Simulation summary

Q: What does r2SCAN meta-GGA give for tetragonal Ba1 F6 Ti1 (P4<sub>2</sub>/mcm)?
A: The cell volume per atom is 15.8 A^3/atom.

Task: estimate the r2SCAN meta-GGA result for NaLiCu2F6 (Pc).
Answer: cell volume per atom 11.3 A^3/atom

Experimentally, MnF3 (C2/c) has a volume of 12.55 Å³/atom (diffraction).
Q: What does r2SCAN+U give for MnF3 (R-3m)?
A: The cell volume per atom is 17.1 A^3/atom.

Q: What does r2SCAN+rVV10 give for orthorhombic Mg1 O4 Rb2 Sn1 (Pnnm)?
A: The mass per unit volume is 5.51 g/cm^3, the decomposition energy (negative if stable) is 65 meV/atom and the cohesive energy E<sub>c</sub> is 4.35 eV/atom.

Task: estimate the r2SCAN+U result for orthorhombic F3 Fe1 Ni1 O1 (Pmn2<sub>1</sub>).
Answer: cell volume per atom 11.1 A^3/atom

In the lab, La1 O4 V1 (P21/c) shows a volume of 13.90 Å³/atom (293 K, diffraction).
Q: What does DFT (PBE) give for hexagonal La1 O4 V1 (P6<sub>2</sub>22)?
A: The cell volume per atom is 18.1 A^3/atom.

In the lab, Si2 Sr1 (Si2 Sr1 type, P4332) shows a bulk modulus of 50.3 GPa.
Q: What does r2SCAN meta-GGA give for trigonal Si2 Sr1 (P-3m1) (no spin)?
A: The bulk modulus is 60 GPa.

Q: What does r2SCAN+U give for monoclinic Al2 Be1 Mn1 O6 (P2<sub>1</sub>)?
A: The formation enthalpy is -2.87 eV/atom.

Task: estimate the DFT-LDA result for rhombohedral Hg3 O8 Re2 S2 (R-3m) (compare: mixture).
Answer: volume in the local-density approximation 17.75 A^3/atom and formation energy in the local density approximation -1.262 eV/atom

Task: estimate the r2SCAN meta-GGA result for tetragonal As2 Be1 Mg2 (P-4m2).
Answer: cell volume per atom 20.0 A^3/atom

Q: What does r2SCAN+rVV10 give for CdGa4Sb4Se (R3m)?
A: The mass per unit volume is 5.59 g/cm^3, the decomposition energy (negative if stable) is 7 meV/atom and the cohesive energy E<sub>c</sub> is 3.04 eV/atom.

Q: What does HSE06 hybrid DFT give for rhombohedral Ba1 Mg1 S2 (R-3m)?
A: The theoretical direct gap E<sub>g</sub>^dir is 3.64 eV.